With r²SCAN+D3(BJ), we obtain for orthorhombic TiNb<sub>3</sub>Al<sub>6</sub>Pt<sub>6</sub> (Pmm2) an atomic volume of 15.3 Å³/atom.

With DFT (r2SCAN), we obtain for trigonal In<sub>2</sub>CuAu<sub>3</sub>Sn<sub>3</sub> (P3m1) an atomic volume of 22.9 Å³/atom.

Calculations on triclinic Sn<sub>4</sub>Ge<sub>4</sub>Se<sub>7</sub>S (P1) with rev-vdW-DF2 yield an atomic volume of 25.1 Å³/atom.

Calculations on orthorhombic ordered Mg<sub>0.5</sub>Zn<sub>0.5</sub>Te (Pnma) with DFT (PBEsol) yield an atomic volume of 35.7 Å³/atom.

With DFT (PBEsol), we obtain for monoclinic Mn<sub>2</sub>Fe<sub>3</sub> (C2/m) an atomic volume of 10.7 Å³/atom.

With DFT (PBEsol), we obtain for hexagonal NpPd<sub>3</sub> (P6<sub>3</sub>/mmc) an atomic volume of 16.9 Å³/atom. Experimentally, NpPd3 (Pm-3m) has a volume of 16.84 Å³/atom (diffraction).

With MACE-MPA-0 (machine-learned potential), we obtain for trigonal Ta<sub>2</sub>Mo<sub>2</sub>CN (P-3m1) an atomic volume of 13.1 Å³/atom.

Calculations on Sc4FeGa (C2/c) with DFT (r2SCAN) yield an atomic volume of 20.5 Å³/atom.

Calculations on rhombohedral Cu<sub>3</sub>NiTe<sub>3</sub>Se (R3m) with DFT (PBEsol) yield an atomic volume of 21.5 Å³/atom.

With SevenNet-0 (machine-learned potential), we obtain for IrRhNi2 (I-4m2) an atomic volume of 12.7 Å³/atom.

Calculations on monoclinic Ag<sub>2</sub>SiTe<sub>3</sub> (Cm) with PET-OMat-S (machine-learned potential) yield an atomic volume of 31.3 Å³/atom.

With DFT (PBEsol), we obtain for monoclinic Rb<sub>3</sub>NaAu<sub>2</sub>Sb<sub>2</sub> (Pm) an atomic volume of 33.7 Å³/atom.